DFT results

We ran DFT (PBE) on NbPSe [Immm, #71] and found that its atomic volume is 17.6 Å³ per atom. When it is measured, the volume is 17.15 Å³/atom (diffraction).
When SiS2 [C2, #5] is calculated with r2SCAN meta-GGA, the atomic volume is 32.2 Å³ per atom. Experiment gives SiS2 (I-42d) a volume of 21.34 Å³/atom (diffraction).
When LaSnI [I4/mmm, #139] is calculated with r2SCAN+rVV10, the atomic volume is 32.1 Å³ per atom.
We ran DFT (PBEsol) on Pt3Zn [P2/m, #10] and found that its atomic volume is 14.6 Å³ per atom. In the lab, Pt3Zn (Pm-3m) shows a volume of 14.75 Å³/atom (diffraction).
We ran r2SCAN+rVV10 on CaCdN [P4/nmm, #129] and found that its atomic volume is 17.3 Å³ per atom.
We ran HSE06 hybrid DFT on NaLiMgS2 [P3m1] and found that its atomic volume is 19.5 Å³ per atom.
We ran r2SCAN+rVV10 on HgHf2CS2 [R-3m, #166] and found that its atomic volume is 19.5 Å³ per atom.
We ran r2SCAN+rVV10 on BaAcTl2 [Fm-3m, #225] and found that its atomic volume is 35.9 Å³ per atom.
When Na2HfCl6 [R-3] is calculated with r2SCAN+rVV10, the atomic volume is 25.3 Å³ per atom.
We ran r2SCAN meta-GGA on In3I2Br [Cmcm, #63] and found that its atomic volume is 36.3 Å³ per atom.
When Sr4TiTe2O12 [P4/m, #83] is calculated with r2SCAN meta-GGA, the atomic volume is 13.1 Å³ per atom.
We ran r2SCAN meta-GGA on Ti3Nb2Ge3 [Cm, #8] and found that its atomic volume is 16.4 Å³ per atom.